First-principles data

Within MACE-MPA-0 (machine-learned potential), LuScSi2O7 (space group C2) is found to have an average volume per atom of 12.3 Å3/atom.

Hf₃Si₄N₇ (space group Immm, No. 71) was studied in PET-MAD-S 1.6 (machine-learned potential), where its average volume per atom equals 9.8 Å3/atom.

Al₃GaO₆ (space group Cm, No. 8) ((001) biaxial strain, ε = +1.5%) was studied in PET-MAD-S 1.6 (machine-learned potential), where its average volume per atom equals 9.9 Å3/atom.

Within PET-OMat-S (machine-learned potential), NiCo₈Ru (space group P3m1, No. 156) is found to have an average volume per atom of 11.2 Å3/atom.

Experiment gives ZnTe (F-43m) a volume of 28.22 Å³/atom (diffraction). Within RPBE, ZnTe (space group R3m, No. 160) is found to have an average volume per atom of 32.1 Å3/atom.

Within PET-OMat-S (machine-learned potential), GeSi₅N₈ (space group R-3m, No. 166) ((0001) biaxial strain, ε = -3%) is found to have an average volume per atom of 8.3 Å3/atom.

RuHfPb₂O₆ (space group P4/mmm, No. 123) was studied in DFT-PBE, where its average volume per atom equals 13.6 Å3/atom.

Within DFT-r2SCAN, LiCd₂Ge (space group F-43m, No. 216) is found to have an average volume per atom of 19.5 Å3/atom.

Within DFT-PBEsol, ZnMgO₂ (space group R-3m, No. 166) is found to have an average volume per atom of 9.5 Å3/atom.

Within DFT (LDA), NbTaK₂O₆ (space group P4/mmm, No. 123) (at 5 gigapascals) is found to have an average volume per atom of 12.1 Å3/atom.

Within DFT-r2SCAN, SnSrP (space group P4/nmm, No. 129) is found to have an average volume per atom of 28.7 Å3/atom.

Experimentally, NiRbF3 (P63/mmc) has a volume of 14.10 Å³/atom (diffraction). Within DFT-PBE, cubic NiRbF₃ is found to have an average volume per atom of 14.0 Å3/atom.